Simulation summary

| compound | space group | case | theory | volume per atom [Å3/atom] | expt. |
|---|---|---|---|---|---|
| Sr2PtAuIn12 | I4/mmm | - | mBEEF | 26.1 | - |
| Ta3Co2Mo4 | P-3m1 | - | MACE-MPA-0 (machine-learned potential) | 15.5 | - |
| ordered RuCoCuAl0.5Ga0.5 | P4mm | - | PET-OMat-S (machine-learned potential) | 12.5 | - |
| Ru4Cu3Ag2 | Imm2 | at p = 4 GPa | PBEsol | 13.2 | - |
| Rh3Ni3Cu2Al8 | P4/mmm | - | PET-OMat-S (machine-learned potential) | 12.9 | - |
| Cr2Co3 | I4/mmm | at p = 20 GPa | PBEsol | 9.7 | - |
| Ba2CoKN | P4/mmm | - | r2SCAN | 26.6 | - |
| ordered PbSe0.5S0.5 | P4/mmm | (001) biaxial strain, ε = -0.75% | MACE-MPA-0 (machine-learned potential) | 28.5 | - |
| Ba2GaSe4 | P2_1/c | - | r2SCAN | 31.1 | - |
| Ru2CuAl6 | C2/c | - | PBEsol | 16.3 | - |
| ZrSn2PtSe8 | P2/m | - | PET-OMat-S+D3(BJ) (machine-learned potential) | 24.4 | - |
| CoPd2Ni9 | I4/mmm | 56% unlike-species pairs, I4/mmm ordering | MACE-MPA-0 (machine-learned potential) | 11.7 | - |
| GeSi8C | Cm | - | PBEsol | 17.9 | - |
| perovskite KTO | - | - | PET-OMAD-S (machine-learned potential) | 12.7 | volume = 12.69 Å³/atom (298 K, diffraction) |
| Cr3Si-type V3Pt | - | at p = 3 GPa | MEAM (force field) | 13.8 | V3Pt (Pm-3n) at ambient pressure: volume = 13.95 Å³/atom (diffraction) |
| Sn4Ge10SiC | P1 | -1.5% biaxial strain in the (001) plane | PBEsol | 23.3 | - |
| Ag2NiAu | P4/mmm | at 6 GPa | TPSS | 14.9 | - |
| GeC2N4 | Pn-3m | - | r2SCAN | 23.0 | - |
| Nb3Ag | Pm-3n | - | HSEsol | 17.3 | - |
| VPd5 | Cmmm | - | r2SCAN | 14.7 | - |
| Co2Pt2Cu3 | C2/m | - | r2SCAN | 12.8 | - |
| PbTe | Pm-3m | - | PET-MAD-S 1.6 (machine-learned potential) | 31.9 | PbTe (Fm-3m): volume = 33.61 Å³/atom (298 K, diffraction) |
| ordered Cd0.5Zn0.5S | P-4m2 | (110) biaxial strain, ε = +0.8% | vdW-DF-cx | 22.1 | - |
| SrSn2Te3 | P-3m1 | - | PBEsol | 33.0 | - |